First-principles data

| compound | symmetry | case | functional | remark | result | measured |
|---|---|---|---|---|---|---|
| ordered Ba2Zn0.5Cd0.5 | Cmmm | -3% biaxial strain in the (001) plane | r2SCAN+SOC | - | volume 43.7 Å^3/atom | - |
| ordered AlP0.2As0.8 | R3m | on the lattice of Ga5PAs4 | r2SCAN | - | calculated smallest valence-to-conduction band gap at the same k-point 2.629 eV | - |
| Al3LaPt | I4mm | - | TPSS | - | volume 20.3 Å^3/atom | - |
| Co2FeGa4 | I4/mmm | - | HSE06 | - | total magnetic moment per atom 0.22 μB/atom | - |
| WC-type NNb | P-6m2 | - | PBEsol | - | DOS within ~0.2 eV of E_F 0.124 states/eV per atom; unscreened plasma energy averaged over polarisation directions 1.694 eV; c-axis unscreened plasma energy 1.411 eV; bulk resistivity × MFP, directional mean 55.39 10⁻¹⁶ Ω m²; resistivity–mean free path product in the basal plane 49.11 10⁻¹⁶ Ω m²; c-axis resistivity–mean free path product 74.44 10⁻¹⁶ Ω m² | NNb (Fm-3m): plasma energy 9.15 eV (film, Drude-Lorentz fit to a published dielectric function), plasma energy 7.17 eV (film, 295 K, Drude-Lorentz fit to published optical spectra) |
| Al2LiPt | Fm-3m | - | r2SCAN+rVV10 | - | DOS within ~0.2 eV of E_F 0.230 states/eV per atom; Fermi velocity averaged over the Fermi surface 10.39 10⁵ m/s | - |
| Sr2OsGa | R3m | - | r2SCAN | - | volume 33.2 Å^3/atom | - |
| Ag2Al3Co | P4/mmm | - | HSE06 | - | volume 14.7 Å^3/atom | - |
| CaIr2Zr | P4/mmm | - | AM05 | doubtful | DOS within ~0.2 eV of E_F 0.378 states/eV per atom; Fermi velocity averaged over the Fermi surface 5.321 10⁵ m/s | - |
| K4CdAs2 | R-3m | - | r2SCAN+rVV10 | - | volume 37.6 Å^3/atom | volume 38.42 Å³/atom (diffraction) |
| In2N4ScY | P2/m | - | r2SCAN | - | ΔH_f -1.01 eV atom⁻¹ | - |
| BeB2C2 | Pnnm | - | HSE06 | - | calculated smallest valence-to-conduction band gap at the same k-point 2.635 eV | - |
| In2Ir | Fm-3m | - | revTPSS | - | volume 21.1 Å^3/atom | - |
| CsI2In | C2/c | - | PBEsol | - | ΔH_f -1.10 eV atom⁻¹ | - |
| Cl6HfLi2 | P-31m | on the lattice of Li2HfBr6 | r2SCAN+D3(BJ) | without LO-TO splitting | highest optical phonon frequency at Γ 319 cm-1 | - |
| PdSr2 | I4/mmm | - | MACE-MPA-0 (machine-learned potential) | - | frequency of the lowest Γ-point optical mode (negative values denote imaginary frequencies) 48.20 cm-1 | - |
| Gd3ScN | Pm-3m | - | MACE-MPA-0 (machine-learned potential) | - | bulk modulus B 69 GPa | - |
| OSr | P63/mmc | on the lattice of BaO | PET-OMAD-S (machine-learned potential) | - | frequency of the lowest Γ-point optical mode (negative values denote imaginary frequencies) -82.63 cm-1 | - |
| AgNa2NbO4 | I-42m | - | r2SCAN | - | volume 15.9 Å^3/atom | - |
| NOSe2 | P-1 | at 2 GPa | optB88-vdW | - | calculated smallest valence-to-conduction band gap at the same k-point 1.095 eV | - |
| Hf2In2N | R-3m | - | AM05 | - | DOS within ~0.2 eV of E_F 0.372 states/eV per atom | - |
| delafossite CuInO2 | R-3m | +3.6% shear strain between [0001] and [1-100] | LDA+U | - | energy relative to the unstrained structure 0.830 meV atom⁻¹; shear component of the stress tensor 0.555 GPa | - |
| Ir2MgSn2 | P-3m1 | +0.75% biaxial strain in the (11-20) plane | OFR2 | - | DOS within ~0.2 eV of E_F 0.391 states/eV per atom; energy relative to the unstrained structure 1.565 meV atom⁻¹; average in-plane stress (σ_xx + σ_yy)/2 (tensile > 0) 1.730 GPa | - |
| BiGeSe3 | R-3 | - | r2SCAN+D3(BJ) | - | reciprocal of the direction-averaged inverse hole effective mass 0.431 mₑ | - |
| rhombohedral Bi2Se3 | R-3m | - | PET-OMAD-S+D3(BJ) (machine-learned potential) | - | frequency of the lowest Γ-point optical mode (negative values denote imaginary frequencies) 45.64 cm-1 | - |
| Cs4AuIBrCl | P2/m | - | PET-MAD-S 1.6 (machine-learned potential) | - | volume 48.9 Å^3/atom | - |
| BiClI2Zn3 | Pm | - | B1WC | - | calculated smallest valence-to-conduction band gap at the same k-point 0.918 eV | - |
| ordered Mg0.5Zn1.5Pd | P6/mmm | - | vdW-DF-C09 | - | frequency of the lowest Γ-point optical mode (negative values denote imaginary frequencies) 23.30 cm-1 | - |
| Cl6Nb2Zn | C2/m | on the lattice of Nb2CdCl6 | r2SCAN+D3(BJ)+SOC | - | DOS within ~0.2 eV of E_F 0.276 states/eV per atom | - |
| CdSe4SnZn | I-4 | -1% biaxial strain in the (001) plane | PET-MAD-S 1.6 (machine-learned potential) | - | volume 27.2 Å^3/atom | - |
| AsPdTi | P-62m | - | PBEsol | - | total magnetic moment per atom 0.08 μB/atom | - |
| CdF2I2Rb2 | I4/mmm | -1% biaxial strain in the (001) plane | HSE06 | - | calculated VBM–CBM gap 3.64 eV | - |